Compound & Space group & System & Method & Remark & Result & expt. \\
\hline
L12 TiPt₃ & Pm3̄m & - & r2SCAN & - & cell volume per atom 15.1 Å^3/atom & volume = 14.80 Å³/atom (diffraction) \\
Pt2CuZn & P4/mmm & - & r2SCAN & - & formation energy per atom -0.41 eV per atom & - \\
C15 NaPt2 & Fd-3m & (111) surface & r²SCAN+rVV10 & - & γ_surf 1.50 J m⁻² & - \\
Sb in Ag at 390 °C and −1 GPa & - & - & VASP (PBE) & positive pressure is hydrostatic tension & impurity relaxation volume 7.69 Å3; attempt rate 1.93 THz; activation energy Q for solute diffusion 1.33 eV; log base 10 of the solute diffusivity in square centimeters per second -12.01 & - \\
BaYAu₂Ge₂ & P6̄m2 & (0001) surface plane & PBE & - & γ_surf 0.56 J m⁻² & - \\
inverse perovskite Ti₃InN & - & - & PBE & - & magnetization M 0.00 Bohr magnetons per atom & - \\
ordered In₀.₂₅Ga₀.₇₅N & Pmn2₁ & - & r2SCAN & - & cell volume per atom 12.3 Å^3/atom & - \\
Sr3GaN3 & P63/m & - & r2SCAN & - & magnetization M 0.00 Bohr magnetons per atom & - \\
LaSi & Cmcm & - & r2SCAN & - & maximum atomic magnetic moment μ_max 0.16 μB; spontaneous magnetization 0.00 T; magnitude of the spin polarization at the Fermi level 0.0 %; energetic preference for ferromagnetism over the lowest-lying alternative ordering -13.9 meV per magnetic atom & - \\
+0.5%-strained Si(111) with a mixed 2:1 H/Br termination & - & - & VASP (PBE) & - & grafting energy -0.245 eV per site; ionisation potential 5.11 eV; surface electron affinity 4.57 eV & - \\
CaTbAl4 & F-43m & - & r2SCAN & - & theoretical density 4.14 g/cc; energy relative to competing phases 14 meV atom⁻¹; density of states at the Fermi energy 0.52 per eV per atom & - \\
ordered Cs₀.₅Li₀.₅Ir₂Si₂ & P4/mmm & (001) surface plane & PBE & - & work function Φ 1.14 eV & - \\
threefold-coordinated F adjacent to Ge and Y in ZrO₂ at Δμ(O) = −3.7 eV & - & - & VASP (PBEsol, Makov-Payne) & Fermi level 2 eV below the conduction edge & ΔEf 1.38 eV & - \\
magnesium-doped AlN with a dopant concentration of 10^16 cm⁻³, grown at 1400 °C with anion share 0.77 and a hydrogen partial pressure of 10^−5 bar & - & - & VASP (PBEsol with hybrid band edges) & hydrogen from H2 or its compound with the anion, whichever gives it the lower chemical potential & acceptor ionization energy 1.22 eV & - \\
SrSc₂Se₄ & Pnma & - & r²SCAN+rVV10 & - & formation energy per atom -2.12 eV per atom & - \\
Np2NiC2 & I4/mmm & - & r2SCAN & - & theoretical density 12.13 g/cc; energy relative to competing phases 43 meV atom⁻¹; energy of cohesion 5.98 eV per atom; density of states at the Fermi energy 0.54 per eV per atom & - \\
CaMg2Cl6 & P-31m & (0001) surface & r²SCAN+rVV10 & - & γ_surf 0.09 J m⁻² & - \\
Th₂Ge₂Te & I4/mmm & - & r²SCAN+rVV10 & - & formation energy per atom -0.93 eV per atom & - \\
indium antimonate & P2/c & - & optB86b-vdW & - & magnetization M 0.00 Bohr magnetons per atom & - \\
solid solution of 37% Si in Ge grown at 800 °C and containing 10^19.95 Ga dopant atoms per cm³ & - & - & VASP (PBEsol with hybrid band edges) & - & decimal logarithm of the hole number density per cubic centimetre 19.95; log₁₀ of the solubility C_sol in cm⁻³ 20.25; chemical-potential supersaturation -0.153 eV & - \\
Cu Σ5(210) with B and Nb & - & - & our DFT code (PBE) & - & separation work 3.09 J m⁻²; energy of segregation -1.60 eV per solute; grain-boundary embrittlement energy E_emb -0.718 eV per solute & - \\
powellite (calcium molybdate) & - & - & r²SCAN+rVV10 & - & formation energy per atom -2.79 eV per atom & formation enthalpy = -1546 kJ/mol (tetragonal, 298 K) \\
Y₂Ru & I4/mcm & (100) surface plane & PBE & - & γ_surf 0.89 J m⁻² & - \\
MgO: MgO with 2 B, 1 C and 1 O added, and 2 Mg removed, in charge state +1, structure 1d65e1 & - & - & r2SCAN & - & energy referenced to the starting point -0.78 eV & - \\